* La2UTc2 (P4/mbm): r²SCAN+rVV10 cell volume per atom 22.9 Å3/atom
* W3Sb2O12 (P21/c): HSE cell volume per atom 15.5 Å3/atom
* OsGe (P213): r²SCAN cell volume per atom 14.8 Å3/atom
* Sc3SnB (Pm-3m): GGA-PBEsol cell volume per atom 19.5 Å3/atom; vs measured: volume 19.10 Å³/atom (diffraction)
* CsGaS2-mC16 (C2/c): r²SCAN cell volume per atom 31.6 Å3/atom; vs measured: volume 30.83 Å³/atom (diffraction)
* Ba2Zn6Ge3 (P-62m): r²SCAN cell volume per atom 21.5 Å3/atom
* GdTaO4 (P2/c): r²SCAN cell volume per atom 12.6 Å3/atom; vs measured: volume 12.61 Å³/atom (diffraction)
* Nd11Au4In9 (Cmmm): r²SCAN cell volume per atom 27.3 Å3/atom